[r2SCAN+rVV10] Sb3Te2S8 [C2/m, No. 12]: volume = 26.5 Å³/atom
[DFT-r2SCAN] 2H-barium cobaltate [P63/mmc, No. 194]: volume = 13.0 Å³/atom; vs measured: BaCoO3 (P-6m2): volume = 13.11 Å³/atom (diffraction)